DFT results

crystal & space group & case & experimental value & theory & remark & result \\
\hline
FeAg3F7 & Cmmm & - & - & DFT-HSE06 & not the ground state & density of electronic states g(E) within roughly 0.4 eV on either side of the Fermi level 0.126 states/eV per atom; spin polarization around the Fermi energy 99.66 %; largest on-site spin moment 4.254 μB \\
Y5SnS4 & I4/m & Br on the S site (Br_S), sublattice concentration 1/12 & - & DFT-HSE06 & - & density of electronic states g(E) within roughly 0.4 eV on either side of the Fermi level 0.339 states/eV per atom \\
PdCuSn4 & Fmmm & Ag on the Cu site (Ag_Cu), sublattice concentration 1/4 & - & DFT-r2SCAN & - & density of electronic states g(E) within roughly 0.4 eV on either side of the Fermi level 0.382 states/eV per atom \\
YbPdBi & F-43m & neutral Yb interstitial (Yb_i), 24 atoms per supercell & - & DFT-r2SCAN & doubtful & density of electronic states g(E) within roughly 0.4 eV on either side of the Fermi level 5.576 states/eV per atom \\
Cs2NaNbOF5 & I4mm & - & - & DFT-HSE06 & doubtful: the average over energy may be far from the value at the Fermi level itself, and can even change the other way & density of electronic states g(E) within roughly 0.4 eV on either side of the Fermi level 0.278 states/eV per atom \\
Ca5Mg & P-6m2 & Ag on the Mg site (Ag_Mg), sublattice concentration 1/4 & - & DFT-HSE06 & - & density of electronic states g(E) within roughly 0.4 eV on either side of the Fermi level 0.872 states/eV per atom \\
ScPt5As & P4/mmm & - & - & MS2 & doubtful: the average over energy may be far from the value at the Fermi level itself, and can even change the other way & density of electronic states g(E) within roughly 0.4 eV on either side of the Fermi level 0.254 states/eV per atom \\
Pd2Au2Cu & C2/m & - & - & DFT-r2SCAN & doubtful: the average over energy may be far from the value at the Fermi level itself, and can even change the other way & density of electronic states g(E) within roughly 0.4 eV on either side of the Fermi level 0.435 states/eV per atom \\
MgNiIn5 & P4/mmm & - & - & DFT-r2SCAN & - & density of electronic states g(E) within roughly 0.4 eV on either side of the Fermi level 0.407 states/eV per atom \\
SrRuO3 & Imma & - & SrRuO3 (Pnma): ordered moment = 1.4 μB (for Ru, neutron powder diffraction) & SCAN & - & density of electronic states g(E) within roughly 0.4 eV on either side of the Fermi level 0.835 states/eV per atom; largest on-site spin moment 0.000 μB \\
La2Au2Al & P4/mbm & neutral La vacancy, 30-atom cell & - & HSE12s & - & density of electronic states g(E) within roughly 0.4 eV on either side of the Fermi level 0.627 states/eV per atom \\
Sr3Rh2Zn & R-3c & Ca substituting for Sr, 1 in 12 & - & DFT-r2SCAN & - & density of electronic states g(E) within roughly 0.4 eV on either side of the Fermi level 0.428 states/eV per atom \\
Nb2Ni3Si & R-3m & neutral vacant Nb site (Va_Nb), 24 atoms per supercell & - & DFT-r2SCAN & - & density of electronic states g(E) within roughly 0.4 eV on either side of the Fermi level 0.974 states/eV per atom \\
ZrTi2C3 & I4/mmm & N on the C site (N_C) (next to 2 Ti and 4 Zr), sublattice concentration 1/15 & - & r2SCAN+SOC & - & density of electronic states g(E) within roughly 0.4 eV on either side of the Fermi level 0.156 states/eV per atom \\
W3VS5Se3 & P3m1 & neutral vacant Se site (Va_Se) (site 3 of 3), 36 atoms per supercell & - & r2SCAN+D3(BJ) & - & density of electronic states g(E) within roughly 0.4 eV on either side of the Fermi level 0.102 states/eV per atom; spin polarization around the Fermi energy -42.27 %; net μ_spin per cell 2.904 μB; largest on-site spin moment 0.971 μB \\
RuCo2 & Immm & - & - & TM & - & density of electronic states g(E) within roughly 0.4 eV on either side of the Fermi level 1.374 states/eV per atom \\
YScRhPt & P4mm & neutral Pt-on-Rh antisite, 32-atom cell & - & r2SCAN+SOC & - & density of electronic states g(E) within roughly 0.4 eV on either side of the Fermi level 0.533 states/eV per atom \\
C15 NbCr2 & Fd-3m & Zr on the Nb site (Zr_Nb), sublattice concentration 1/8 & - & DFT-HSE06 & - & density of electronic states g(E) within roughly 0.4 eV on either side of the Fermi level 0.602 states/eV per atom \\
Sc2Rh3Ga & P-3m1 & - & - & MS0 & - & density of electronic states g(E) within roughly 0.4 eV on either side of the Fermi level 0.246 states/eV per atom \\
Ti5MnIr6 & Immm & vanadium on the Ti site (next to 8 Ir), sublattice concentration 1/10 & - & DFT-PBEsol & - & density of electronic states g(E) within roughly 0.4 eV on either side of the Fermi level 0.650 states/eV per atom; spin polarization around the Fermi energy -0.81 %; net μ_spin per cell 2.715 μB; largest on-site spin moment 2.046 μB \\
TiTaRu6 & P4/mmm & neutral Ta-on-Ru antisite defect (Ta_Ru) (next to 8 Ru and 4 Ti), 32 atoms per supercell & - & DFT-PBEsol & - & density of electronic states g(E) within roughly 0.4 eV on either side of the Fermi level 1.062 states/eV per atom \\
RuIn2BiO8 & Cmmm & neutral Ru-on-In antisite defect (Ru_In), 24 atoms per supercell & - & DFT-HSE06 & - & density of electronic states g(E) within roughly 0.4 eV on either side of the Fermi level 0.025 states/eV per atom; spin polarization around the Fermi energy -77.20 % \\
ZrMnP & Pnma & Hf on the Zr site (Hf_Zr), doped with 12.5% hafnium & - & optB86b-vdW & - & density of electronic states g(E) within roughly 0.4 eV on either side of the Fermi level 0.559 states/eV per atom; spin polarization around the Fermi energy -21.85 %; net μ_spin per cell 14.83 μB; largest on-site spin moment 1.887 μB \\
Hf6C & P-31m & neutral vacant C site (Va_C), 28 atoms per supercell & - & DFT-PBEsol & doubtful: the average over energy may be far from the value at the Fermi level itself, and can even change the other way & density of electronic states g(E) within roughly 0.4 eV on either side of the Fermi level 0.808 states/eV per atom \\
SrYIr4 & F-43m & Zr on the Y site (Zr_Y), sublattice concentration 1/4 & - & DFT-HSE06 & - & density of electronic states g(E) within roughly 0.4 eV on either side of the Fermi level 0.533 states/eV per atom \\
ZrTiTe4 & P2/m & Bi on the Te site (Bi_Te) (next to 1 Ti and 2 Zr), sublattice concentration 1/16 & - & DFT (LDA) & - & density of electronic states g(E) within roughly 0.4 eV on either side of the Fermi level 0.476 states/eV per atom \\
Zr2Ir3PtSi4 & P-4m2 & - & - & vdW-DF2 & - & density of electronic states g(E) within roughly 0.4 eV on either side of the Fermi level 0.406 states/eV per atom \\
SrMg6Zn4 & P-6m2 & neutral Mg interstitial (Mg_i), 33 atoms per supercell & - & HISS & - & density of electronic states g(E) within roughly 0.4 eV on either side of the Fermi level 0.304 states/eV per atom \\
Si7C & Cm & B on the C site (B_C) (site 2 of 2), sublattice concentration 1/4 & - & DFT (LDA) & - & density of electronic states g(E) within roughly 0.4 eV on either side of the Fermi level 0.106 states/eV per atom \\
Sn4S3Se2Te3 & P3m1 & neutral vacant Sn site (Va_Sn) (site 2 of 4), 36 atoms per supercell & - & HSE06+D3(BJ) & - & density of electronic states g(E) within roughly 0.4 eV on either side of the Fermi level 0.108 states/eV per atom \\
CrPd14Ga & P4/mmm & neutral vacant Pd site (Va_Pd) (site 1 of 5), 32 atoms per supercell & - & DFT-HSE06 & - & density of electronic states g(E) within roughly 0.4 eV on either side of the Fermi level 0.573 states/eV per atom; spin polarization around the Fermi energy 44.42 %; largest on-site spin moment 3.679 μB \\
HfCo2Al & Fm-3m & - & - & BEEF-vdW & - & density of electronic states g(E) within roughly 0.4 eV on either side of the Fermi level 0.473 states/eV per atom; spin polarization around the Fermi energy 49.77 %; largest on-site spin moment 0.600 μB \\